Calculated properties

PET-OMat-S (machine-learned potential) predicts that the tantalum niobium carbide TaNbC2 in P-6, #174 (pressure: 2.5 GPa) has a mean atomic volume of 12.2 Å³ per atom. r2SCAN+D3(BJ) gives the bismuth iodide BiI in Pm-3m, #221 (remark: doubtful) a density of states within about 0.2 eV of the Fermi energy of 0.790 states/eV per atom. PBEsol predicts that the tin hafnium sulfide SnHfS3 in Pnma, #62 (uniaxially strained by -2% along [010]) has a strain-induced change in total energy of 3.076 meV per atom and a tension-positive uniaxial stress of -2.099 GPa. LDA gives Mg3Sb2 in P-3m1 a lowest zone-center optical phonon frequency (negative if imaginary) of 76.05 cm⁻¹. MACE-MPA-0 (machine-learned potential) predicts that CdZrO3 in R3c (+3% uniaxial strain along [1-100], other dimensions held) has a strain-induced change in total energy of 9.685 meV per atom and a tension-positive uniaxial stress of 7.449 GPa. SevenNet-l3i5 (machine-learned potential) gives the indium gallium nitride InGa2N3 in Cmc2_1, #36 a formation energy of -0.31 eV atom⁻¹. Stillinger-Weber (force field) predicts that CdHg2Zn2Te5 in Imm2 (+0.75% uniaxial strain along [100]) has a strain-induced change in total energy of 0.299 meV per atom and a tension-positive uniaxial stress of 0.417 GPa. When PbS0.5Se0.5 (alloy, Fm-3m) is measured, the band gap is 0.33 eV (300 K). PBEsol gives Pb2SeS in P-4m2, #115 a computed band gap of 0.28 eV. PBE gives fluorite-type PtAl2 in Fm-3m, #225 (+2% biaxial strain parallel to (001), zero out-of-plane strain) (remark: without LO-TO splitting) a highest Γ-point phonon frequency of 275 cm⁻¹. CHGNet 0.3.0 (machine-learned potential) predicts that Ga5P3As2 in R3m, #160 (uniaxially strained by -1% along [0001]) has a strain-induced change in total energy of 0.337 meV per atom and a tension-positive uniaxial stress of -0.442 GPa. As measured, unstrained Ru (P63/mmc) has a volume of 13.55 Å³/atom (diffraction). PW91 gives hcp Ru in P63/mmc (-1.6% biaxial strain in the (10-10) plane) a mean atomic volume of 13.6 Å³ per atom. PBE gives Pb4S2SeTe in P2/m, #10 a length of lattice vector a of 7.594 angstrom, a b-axis lattice constant of 4.385 angstrom, a unit cell dimension c of 7.598 angstrom, a D_calc of 7.653 g/cm³, a mean NN distance of 3.050 angstrom and an interaxial angle β in the conventional cell of 109.5 degrees.